Computed values

Crystal, Space group, Theory, Remark, Volume per atom [Å³ per atom], lab value
beta-Ag₈SnSe₆, -, LAK, it relaxed far from the starting structure, 25.4, volume 22.80 Å³/atom (diffraction)
Co2Al5, P63/mmc, LDA, -, 13.1, volume 13.67 Å³/atom (diffraction)